cubic antiperovskite Sr3SiO [Pm-3m] was studied in GGA-PBEsol, where its V/N equals 25 Å3/atom. In experiments on Sr3SiO (Pnma), the volume is 25.54 Å³/atom (diffraction).

the nickel silicide Ni₇Si [Fm3̄m] was studied in TM, where its electronic DOS in a window of about ±0.2 eV centered on the Fermi energy equals 1.124 states/eV per atom, its spin polarization ratio near the Fermi energy equals -62.03 % and its largest local spin magnetic moment μ_spin equals 0.629 Bohr magnetons.

the titanium bismuth antimonide Ti₂BiSb₃ [Fmm2] (biaxially strained by +0.5% in the (001) plane) was studied in HSE, where its calculated E_gap equals 0.0 eV.

the Ti-Zn-Ga compound Ti₂ZnGa [P4/mmm] (biaxially strained by +3.6% in the (001) plane) was studied in GGA-PBEsol, where its electronic DOS in a window of about ±0.2 eV centered on the Fermi energy equals 0.863 states/eV per atom, its Fermi-surface average of v_F equals 2.451 10⁵ m/s, its elastic strain energy equals 11.46 meV/atom and its avg. in-plane stress (+ = tension) equals 3.579 GPa.

Within DFT-LDA, the Au-Cu compound Au₃Cu [I4/mmm] is found to have a V/N of 15 Å3/atom. Experiment gives Au3Cu (Pm-3m) a volume of 15.76 Å³/atom (diffraction).

Within RPA@r2SCAN, Ga₄AlBN₆ [R3] is found to have a ΔH_f of -0.8 eV per atom.

the magnesium tin oxide Mg₂SnO₃ [P2/m] was studied in rSCAN (remark: doubtful: the gap is so narrow that the bands may be crossed or inverted), where its calculated smallest direct gap equals 0.186 eV.

Within HSE06+D3, CTe2 [Pbcn] (at 1 GPa) (remark: without LO-TO splitting) is found to have a highest Γ-point phonon frequency of 1142 cm⁻¹.

Within HSE, HgVC₄N₄S₄ [I4̄] is found to have a calculated E_gap of 0.5 eV.

the Fe-Co-Ga compound Fe₄CoGa₂ [R3̄m] was studied in PBEsol+DMFT, where its maximum PM-phase persistent d-shell moment equals 1.912 Bohr magnetons and its largest unscreened (instantaneous) d-shell local moment equals 2.382 Bohr magnetons.

Within PET-OMat-S (machine-learned potential), Sn₄GeSe₅ [I4] (remark: without LO-TO splitting) is found to have a highest Γ-point phonon frequency of 151 cm⁻¹.

the Ta-Ir-In compound TaIr₂In [P4/mmm] (same cell size and shape as TaCo₂In) was studied in v2-sregTM, where its electronic DOS in a window of about ±0.2 eV centered on the Fermi energy equals 1.079 states/eV per atom and its Fermi-surface average of v_F equals 3.266 10⁵ m/s.